According to PET-OMat-S (machine-learned potential), Au3Sb (Pmmn) (remark: doubtful: it relaxed to a cell whose proportions differ from the given one's by over 8%) has a ΔEf of 0.02 eV atom⁻¹.

According to PBEsol, AsGaIn2Sb2 (Imm2) has a ΔEf of -0.10 eV atom⁻¹.

According to rSCAN, ordered Ba1.5Sr0.5SnO4 (Amm2) (remark: doubtful: it includes the strain energy of another functional's geometry) has a ΔEf of -2.59 eV atom⁻¹.

According to r2SCAN, ordered Ga0.8Al0.2P0.4Sb0.6 (R3m) (remark: doubtful: it includes the strain energy of another functional's geometry) has a ΔEf of -0.26 eV atom⁻¹.

At the revTPSS level, a free-standing 2D crystal of ordered Ga2Se1.5Te1.5 (remark: doubtful: it includes the strain energy of another functional's geometry) shows a ΔEf of -0.32 eV atom⁻¹.

At the PET-OMAD-S (machine-learned potential) level, Pt3Au (Pm-3m) shows a ΔEf of 0.05 eV atom⁻¹.

At the r²SCAN+rVV10 level, ordered PbGeSe1.5Te1.5 (Cm) (remark: doubtful: it includes the strain energy of another functional's geometry) shows a ΔEf of -0.14 eV atom⁻¹.

At the rev-vdW-DF2 level, AlBN2 (R3m) shows a ΔEf of -1.09 eV atom⁻¹.

At the PET-OMAD-S (machine-learned potential) level, Al2Ga3N6Y (P3m1) shows a ΔEf of -0.95 eV atom⁻¹.

According to MACE-MPA-0 (machine-learned potential), CsKO (F-43m) has a ΔEf of -0.99 eV atom⁻¹.

At the r²SCAN+rVV10 level, AlB4Hf (Pmmm) (remark: doubtful: it includes the strain energy of another functional's geometry) shows a ΔEf of -0.49 eV atom⁻¹.

According to MACE-MPA-0 (machine-learned potential), TiNbGe2 (Cmmm) has a ΔEf of -0.35 eV atom⁻¹.

At the PET-OMAD-S (machine-learned potential) level, AsPSb2 (P2_13) shows a ΔEf of 0.30 eV atom⁻¹.

According to SevenNet-l3i5 (machine-learned potential), F4KMgNa (I4mm) has a ΔEf of -3.12 eV atom⁻¹.

At the PET-OMAD-S (machine-learned potential) level, wurtzite Si0.5Ge0.5 shows a ΔEf of 0.01 eV atom⁻¹.

According to PBE+D3(BJ), Br4InNa (P3m1) has a ΔEf of -1.00 eV atom⁻¹.

According to PET-OMat-S (machine-learned potential), ordered Zr0.5Ti0.5NbSi2 (Pmm2) has a ΔEf of -0.42 eV atom⁻¹.

At the PBE level, CGe3Pb2Si2 (Cmm2) (remark: doubtful: it includes the strain energy of another functional's geometry) shows a ΔEf of 0.47 eV atom⁻¹.

According to rev-vdW-DF2, AgInSi (I4mm) has a ΔEf of 0.30 eV atom⁻¹.

At the vdW-DF-cx level, Br2P2PtZr (Pm) (remark: doubtful: it includes the strain energy of another functional's geometry) shows a ΔEf of -0.81 eV atom⁻¹.

At the PBE level, AlMg2Tl (F-43m) shows a ΔEf of 0.14 eV atom⁻¹.

At the MACE-MPA-0 (machine-learned potential) level, Co2RuSi6 (P-3m1) shows a ΔEf of -0.41 eV atom⁻¹.

At the PBEsol level, RbBF4 (rubidium tetrafluoroborate) (Cmcm) shows a ΔEf of -3.05 eV atom⁻¹. Experimentally, RbBF4 (Pnma) has a formation enthalpy of -1880 kJ/mol (298.15 K, National Bureau of Standards critical evaluation of thermochemical measurements).

According to PET-OMat-S (machine-learned potential), Ag6InSn (P4/mmm) has a ΔEf of -0.03 eV atom⁻¹.

At the PBE level, Hg2SSe (P3m1) (remark: doubtful: it includes the strain energy of another functional's geometry) shows a ΔEf of -0.19 eV atom⁻¹.

At the PET-OMat-S (machine-learned potential) level, AsGaInN (P3m1) shows a ΔEf of 0.05 eV atom⁻¹.

According to LDA, ordered Sn0.5Ge0.5Bi2S4 (C2/m) (remark: doubtful: it includes the strain energy of another functional's geometry) has a ΔEf of -0.40 eV atom⁻¹.

According to PBE, BeMgO2 (P3m1) has a ΔEf of -2.50 eV atom⁻¹.

At the r2SCAN level, Au2CuIn3 (P3m1) (remark: doubtful: it includes the strain energy of another functional's geometry) shows a ΔEf of 0.00 eV atom⁻¹.

At the PET-OMAD-S (machine-learned potential) level, ordered ZnTe0.75Se0.25 (P-43m) shows a ΔEf of -0.46 eV atom⁻¹.

At the PBEsol level, C15 Fe2Sc shows a ΔEf of -0.31 eV atom⁻¹.

At the PET-OMAD-S (machine-learned potential) level, Ga3PSb2 (I4/mmm) (remark: doubtful: it relaxed to a cell whose proportions differ from the given one's by over 8%) shows a ΔEf of 0.05 eV atom⁻¹.